Computed values

At the HSE level, a (010)-oriented InAl₄P₃As₂ surface [No. 8] (film thickness 4.0 Å) shows a calculated Eg^dir of 2.912 eV.
According to PBE+D3(BJ), a two-dimensional structure of AlNbN₂Br₂ [No. 6] (1-layer) has a calculated Eg^dir of 1.982 eV.
According to WC, the (10-10) surface of CdS [P63mc] (7.3 Å film) has a calculated Eg^dir of 1.435 eV. As measured, bulk CdS (sphalerite, F-43m) has a band gap of 2.4 eV.
At the optB88-vdW level, the (100) surface of AgCuO [P4322] (4.4 Å film) shows a calculated Eg^dir of 0.253 eV.
According to HSE06@PBE, ordered GaP₀.₅As₀.₅ [No. 156] has a calculated Eg^dir of 1.424 eV. Experimentally, GaP0.5As0.5 (alloy, F-43m) has a smallest direct gap of 2.04 eV (polycrystal, 1e+17 carriers per cm³, 300 K, electroreflectance).
At the HSE06@PBE level, Zr₂SnSiO₈ [No. 119] shows a calculated Eg^dir of 5.185 eV.
According to WC, a two-dimensional structure of ordered W₀.₅Mo₀.₅S₂ [No. 8] (1-layer) has a calculated Eg^dir of 1.793 eV. Experimentally, bulk W0.5Mo0.5S2 (alloy, P63/mmc) has a smallest direct gap of 1.86 eV (300 K, A exciton transition energy, exciton binding not added).
At the HSE06@PBE level, β-PtI2 [P21/c] shows a calculated Eg^dir of 1.852 eV.
At the GGA-PBE level, Sc3InN4 [C2/m] shows a calculated Eg^dir of 1.433 eV.
At the HSE06@PBE level, a (100)-oriented GaNO₄ surface [No. 82] (film thickness 6.8 Å) shows a calculated Eg^dir of 4.504 eV.
At the optB88-vdW level, B1 scandium nitride (remark: doubtful: the gap is so narrow that the bands may be crossed or inverted) shows a calculated Eg^dir of 0.952 eV. Measurements on it find a smallest direct gap of 2.1 eV (rock-salt).
According to WC, corundum-type gallium oxide has a calculated Eg^dir of 2.921 eV. Experimentally, Ga2O3 (R-3c) has a smallest direct gap of 5.3 eV (α (corundum)).
According to SCAN, a sheet of Janus SnSSe [P3m1] (4 layers) has a calculated Eg^dir of 1.017 eV.
According to HSE06@PBE, a (100)-oriented KMgBi surface [No. 129] (film thickness 4.9 Å) has a calculated Eg^dir of 1.204 eV. When bulk KMgBi (P4/nmm) is measured, the band gap is 0.02 eV (single crystal, 5.2 K, scanning tunnelling spectroscopy).
According to LAK, the (110) surface of AlSb [F-43m] (8.7 Å film) has a calculated Eg^dir of 1.858 eV. In experiments on bulk AlSb (zincblende, F-43m), the smallest direct gap is 2.3 eV (0 K, at zone centre).
At the rev-vdW-DF2 level, a two-dimensional structure of 2H-tungsten ditelluride [No. 194] (number of layers: 2) shows a calculated Eg^dir of 1.063 eV.